Simulation summary

orthorhombic ordered In0.6Al0.4As0.4Sb0.6 (Imm2) by PET-OMat-S (machine-learned potential) → lowest optical phonon at the zone centre (negative if imaginary) 38.05 cm⁻¹
trigonal AlGaInN3 (P3m1) by PBE (remark: doubtful) → mean electronic relative permittivity 6.915, long-wavelength refractive index (mean over directions) 2.630
monoclinic W2Ta2CN (P2/m), neutral W vacancy, supercell size: 24 atoms, reference: pure elements by PBEsol → defect formation energy 2.01 eV
rock-salt RbCl(001) slab (Fm-3m), 13.1 Å slab by PBEsol → electron affinity 1.25 eV; vs lab value: RbCl (Fm-3m): electron affinity = 0.5 eV (film, photoelectric yield with synchrotron radiation)